Computed values

Formula; Symmetry; Case; Functional; Remark; Result; measured
Sr₂SnF₈; C2/m; Sb_Sn center, 1/4 substitution; DFT-r2SCAN; -; "theoretical widest gap near the Fermi level 2.930 eV; theoretical gap between filled and empty levels 0.739 eV"; -
Hf₃TiS₇Se; Cm; Ta_Hf center (next to 4 S and 2 Se), 1/9 substitution; rVV10; -; "theoretical widest gap near the Fermi level 0.481 eV; theoretical gap between filled and empty levels 0.000 eV"; -
Y2C3N6; C2/m; -; B3PW91; -; "theoretical widest gap near the Fermi level 3.996 eV; theoretical gap between filled and empty levels 3.996 eV"; -
Ba₂V₃O₉; P2₁; -; r2SCAN0; doubtful; theoretical widest gap near the Fermi level 4.106 eV; -
MgCdZn₂S₄; I4̄2m; Cl_S center, 1/20 substitution; DFT-HSE06; -; "theoretical widest gap near the Fermi level 2.998 eV; theoretical gap between filled and empty levels 0.000 eV"; -
HgZn₅Te₆; R3; V_Zn× center (site 1 of 3), calculated in a cell of 24 atoms; DFT-HSE06; -; "theoretical widest gap near the Fermi level 1.424 eV; theoretical gap between filled and empty levels 0.000 eV"; -
Rb2LiAlH6; Fm-3m; Cs substituting for Rb, 1 in 8; DFT (LDA); -; "theoretical widest gap near the Fermi level 2.127 eV; theoretical gap between filled and empty levels 2.127 eV"; -
K3ReC4N4O2; P-1; neutral O vacancy, 28-atom cell; DFT-HSE06; -; "theoretical widest gap near the Fermi level 1.744 eV; theoretical gap between filled and empty levels 1.744 eV; net spin moment of the cell 2 μB"; -
SrZrO3; Pnma; P substituting for O (site 2 of 2), 4.17% P; optB88-vdW; -; "theoretical widest gap near the Fermi level 1.514 eV; theoretical gap between filled and empty levels 0.486 eV"; -
MgHg₂ZnS₄; P3m1; Cd_Hg center (site 2 of 2), x_Cd = 12.5%; DD-r2SCANH; -; "theoretical widest gap near the Fermi level 1.814 eV; theoretical gap between filled and empty levels 1.814 eV"; -
BiNbO4; C2/c; -; HSE03; -; "theoretical widest gap near the Fermi level 3.478 eV; theoretical gap between filled and empty levels 3.478 eV"; BiNbO4 (Pnna): optical gap = 3.08 eV (at an unstated temperature, by diffuse reflectance, on a polycrystal)
chalcopyrite zinc tin phosphide; I4̄2d; Ag_Zn center, 1/8 substitution; DFT-HSE06; -; "theoretical widest gap near the Fermi level 1.365 eV; theoretical gap between filled and empty levels 0.000 eV"; undoped ZnSnP2 (chalcopyrite, I-42d): band gap = 1.66 eV (at Γ)